DFT results

r²SCAN run on Lu7GeNb7WO32 (space group P2) finished: average volume per atom = 11.9 Å³ per atom
r²SCAN run on AlCu6Pd12 (space group R-3) finished: average volume per atom = 13.8 Å³ per atom
r²SCAN run on SnRhRbO4 (space group P2_1/m) finished: average volume per atom = 16.0 Å³ per atom
r²SCAN run on Ru2PrSi2 (space group P4/nmm) finished: average volume per atom = 17.4 Å³ per atom
r²SCAN run on KCu3O4 (space group P4/mmm) finished: average volume per atom = 14.4 Å³ per atom
r²SCAN run on Lu2Si2O7 (lutetium pyrosilicate) (space group P4_12_12) finished: average volume per atom = 11.7 Å³ per atom [experimental value: volume 11.70 Å³/atom (293 K, diffraction)]
r2SCAN+rVV10 run on Al5LiSb5I (space group R3m) finished: average volume per atom = 28.9 Å³ per atom
r2SCAN+U run on SnNiZnO4 (space group Imma) finished: average volume per atom = 11.4 Å³ per atom